DFT results

Pb5S2I6 [C2/m] | r2SCAN+D3 | unit-cell edge length a: 14.467 angstrom | b-axis lattice constant: 4.456 angstrom | unit-cell parameter c: 14.697 angstrom | angle between the a and c axes: 98.12 ° [expt.: a = 14.338, b = 4.437, c = 14.552 Å (single crystal, single-crystal X-ray diffraction, on the paper's own axes)]
Cr$_2$N [P$\bar{3}$1m] | rev-vdW-DF2 | unit-cell edge length a: 4.755 angstrom | unit-cell parameter c: 4.378 angstrom [expt.: a = 4.81 Å (hexagonal)]